First-principles data

Task: estimate the r²SCAN result for Ba<sub>2</sub>In<sub>3</sub>Pt (#8).
Answer: calculated energy band gap 0.00 eV

Experiment gives MgSe (zincblende, F-43m) a band gap of 4.0 eV.
Q: What does HSE give for B1 magnesium selenide?
A: The calculated energy band gap is 2.66 eV.

Task: estimate the HSE result for Cs<sub>3</sub>GaO<sub>3</sub> (#12).
Answer: calculated energy band gap 4.26 eV

Q: What does r²SCAN give for Cd<sub>8</sub>Cu<sub>16</sub>Sn<sub>7</sub>Te<sub>32</sub>Ti (#121)?
A: The calculated energy band gap is 0.30 eV.

Task: estimate the r²SCAN result for CoSO4 (Cmcm).
Answer: calculated energy band gap 1.76 eV

Q: What does HSE give for BeO<sub>2</sub>Zn (#33)?
A: The calculated energy band gap is 4.79 eV.

Task: estimate the HSE result for O<sub>10</sub>Ru<sub>3</sub>Sr<sub>2</sub> (#2).
Answer: calculated energy band gap 1.50 eV

Task: estimate the HSE06 with spin-orbit coupling result for HfSi2O6 (P42/mnm).
Answer: calculated energy band gap 5.14 eV

Task: estimate the HSE result for CaLaAlO4 (C2/m).
Answer: calculated energy band gap 4.94 eV

Task: estimate the HSE result for C<sub>4</sub>CuN<sub>4</sub>Pd (#63).
Answer: calculated energy band gap 3.92 eV

Task: estimate the HSE result for Cu<sub>2</sub>GeSTe<sub>2</sub> (#9).
Answer: calculated energy band gap 0.48 eV

In experiments on CaLa2B10O19 (C2), the band gap is 8.3 eV.
Task: estimate the r²SCAN result for CaLa<sub>2</sub>B<sub>10</sub>O<sub>19</sub> (lanthanum calcium borate) (#5).
Answer: calculated energy band gap 5.37 eV

Experiment gives Ba2O6TeZn (R-3m) a band gap of 3.52 eV (12-layer polytype, powder, UV-visible absorption).
Task: estimate the HSE result for Ba<sub>2</sub>O<sub>6</sub>TeZn (#166).
Answer: calculated energy band gap 3.89 eV

Task: estimate the HSE result for Cs2GeTe3O12 (R-3m).
Answer: calculated energy band gap 2.45 eV

Task: estimate the HSE result for KPZn (#194).
Answer: calculated energy band gap 1.77 eV

Task: estimate the HSE result for Tb2CuGe4O12 (P-1) (remark: 4f levels left out).
Answer: calculated energy band gap 4.43 eV

Q: What does HSE give for VBe8Sn3Si4P16 (I-4)?
A: The calculated energy band gap is 0.95 eV.

Task: estimate the r2SCANh result for Ti7Nb(CO3)16 (P-1).
Answer: calculated energy band gap 0.41 eV

Q: What does HSE give for AlCaO<sub>4</sub>Pr (#107) (remark: 4f levels left out)?
A: The calculated energy band gap is 4.51 eV.

Task: estimate the r2SCAN+U result for Fe<sub>2</sub>MgO<sub>9</sub>P<sub>2</sub> (#62).
Answer: calculated energy band gap 2.30 eV

Q: What does HSE give for ordered Mg<sub>0.6</sub>Hg<sub>0.4</sub>Se (#119)?
A: The calculated energy band gap is 1.45 eV.

Q: What does HSE give for B<sub>6</sub>Ba<sub>6</sub>CaHfO<sub>18</sub> (#148)?
A: The calculated energy band gap is 6.33 eV.

Q: What does HSE give for C<sub>2</sub>ILaO<sub>6</sub> (#15)?
A: The calculated energy band gap is 4.37 eV.

Q: What does HSE give for AlCr<sub>3</sub>Mn<sub>2</sub>S<sub>8</sub> (#166)?
A: The calculated energy band gap is 2.32 eV.